Rb3Rh2I9 (R-3c) by HSE06 hybrid DFT -> calculated direct band gap 1.92 eV, calculated energy gap including spin-orbit interaction 1.72 eV
orthorhombic Ba$_{3}$TaF$_{11}$ (Fmmm) by HSE06 hybrid DFT -> calculated direct band gap 7.01 eV
tetragonal CsYTe$_{4}$ (P4/nbm) by HSE06 hybrid DFT -> calculated direct band gap 1.50 eV, calculated energy gap including spin-orbit interaction 0.65 eV
cubic Li$_{3}$Cu$_{3}$P$_{2}$Se$_{8}$ (I-43m) by HSE06 hybrid DFT -> calculated direct band gap 0.59 eV
Li4NiHfO6 (C2) by HSE06 hybrid DFT -> calculated direct band gap 3.13 eV
monoclinic BeAl$_{2}$SiO$_{6}$ (P2$_{1}$/c) by HSE06 hybrid DFT -> calculated direct band gap 6.99 eV
Ac2MgTiO6 (R-3) by HSE06 hybrid DFT -> calculated direct band gap 5.01 eV
cubic InF (Fm-3m) by r2SCAN meta-GGA -> calculated direct band gap 1.12 eV
orthorhombic BaSr$_{8}$CaSi$_{4}$Se$_{8}$ (Pmn2$_{1}$) by HSE06 hybrid DFT -> calculated direct band gap 1.67 eV, calculated energy gap including spin-orbit interaction 1.62 eV
Zn5In4As4Te5 (Imm2) by HSE06 hybrid DFT -> calculated direct band gap 1.32 eV
NaCl-type BaTe by HSE06 hybrid DFT -> calculated direct band gap 2.72 eV, calculated energy gap including spin-orbit interaction 2.02 eV
orthorhombic Sr$_{5}$Ge$_{2}$Po$_{2}$ (Cmce) by HSE06 hybrid DFT -> calculated direct band gap 1.42 eV, calculated energy gap including spin-orbit interaction 1.31 eV
trigonal SrSnTe$_{2}$ (P-3m1) by HSE06 hybrid DFT -> calculated direct band gap 0.96 eV, calculated energy gap including spin-orbit interaction 0.77 eV
monoclinic SrO$_{2}$ (C2/c) by r²SCAN0 -> calculated direct band gap 6.67 eV, ρ 4.60 g/cm3 [observed: SrO2 (tetragonal, I4/mmm): density = 4.71 g/cm³ (X-ray density)]
orthorhombic Li$_{3}$Pt(OH)S$_{2}$ (Immm) by HSE06 hybrid DFT -> calculated direct band gap 3.01 eV
trigonal BiW$_{2}$S$_{4}$Cl$_{3}$ (P312) by HSE06 hybrid DFT -> calculated direct band gap 2.09 eV
RbTi2(PO4)3 (P213) by HSE06 hybrid DFT -> calculated direct band gap 4.51 eV
monoclinic Cd$_{2}$ZnSe$_{3}$ (Cc) by HSE06 hybrid DFT -> calculated direct band gap 1.72 eV, calculated energy gap including spin-orbit interaction 1.59 eV, ρ 5.43 g/cm3, formation energy ΔE$_{cp}$ relative to the most competing phases 5 meV/atom [observed: Cd2ZnSe3 (alloy, P63mc): band gap = 1.99 eV (295 K, photoluminescence)]
trigonal CsRb$_{2}$Bi$_{2}$ScO$_{6}$ (P-3m1) by r2SCAN meta-GGA -> calculated direct band gap 3.09 eV
tetragonal MgGa$_{2}$SnN$_{4}$ (I-4) by HSE06 hybrid DFT -> calculated direct band gap 2.39 eV
HgAs2O6 (P-31m) by HSE06 hybrid DFT -> calculated direct band gap 3.52 eV, calculated energy gap including spin-orbit interaction 2.58 eV
triclinic K$_{4}$Mo$_{2}$O$_{7}$(O$_{2}$) (P1) by HSE06 hybrid DFT -> calculated direct band gap 4.90 eV, calculated energy gap including spin-orbit interaction 4.89 eV, ρ 3.04 g/cm3, formation energy ΔE$_{cp}$ relative to the most competing phases 66 meV/atom
tetragonal La$_{2}$CeNiO$_{6}$ (P4/mmm) by r²SCAN+U -> calculated direct band gap 1.77 eV
orthorhombic SmHfTaO$_{6}$ (P2$_{1}$2$_{1}$2$_{1}$) by HSE06 hybrid DFT (remark: 4f levels left out) -> calculated direct band gap 5.86 eV
rhombohedral ordered Ba$_{0.5}$Ca$_{0.5}$S (R-3m) by r2SCAN meta-GGA -> calculated direct band gap 2.94 eV
triclinic TlSr$_{2}$ScV$_{2}$O$_{10}$ (P-1) by B3LYP -> calculated direct band gap 4.91 eV, ρ 4.77 g/cm3, formation energy ΔE$_{cp}$ relative to the most competing phases 9 meV/atom
monoclinic Rb$_{2}$WS$_{4}$ (P2$_{1}$/m) by HSE06+D3 -> calculated direct band gap 2.94 eV, calculated energy gap including spin-orbit interaction 2.90 eV, ρ 3.98 g/cm3, formation energy ΔE$_{cp}$ relative to the most competing phases 11 meV/atom
CH3NH3TlGe2Cl5F (P1) by HSE06 hybrid DFT -> calculated direct band gap 3.74 eV
Cu3WO6 (Pa-3) by HSE06 hybrid DFT -> calculated direct band gap 3.42 eV, ρ 6.60 g/cm3, formation energy ΔE$_{cp}$ relative to the most competing phases 3 meV/atom [observed: density = 6620 kg/m³]
B8 BaO by HSE06 hybrid DFT -> calculated direct band gap 3.84 eV, calculated energy gap including spin-orbit interaction 3.80 eV [observed: BaO (Fm-3m): band gap = 4.2 eV (single crystal); BaO (NaCl type, Fm-3m): smallest direct gap = 3.98 eV (single crystal, 2 K, direct gap at X point)]
rhombohedral Sr$_{3}$V$_{2}$O$_{8}$ (R-3m) by HSE06 hybrid DFT -> calculated direct band gap 5.47 eV [observed: optical gap = 3.85 eV (rhombohedral, fundamental absorption boundary, optical absorption)]
GaAlAs2 (P63mc) by HSE06 hybrid DFT -> calculated direct band gap 1.69 eV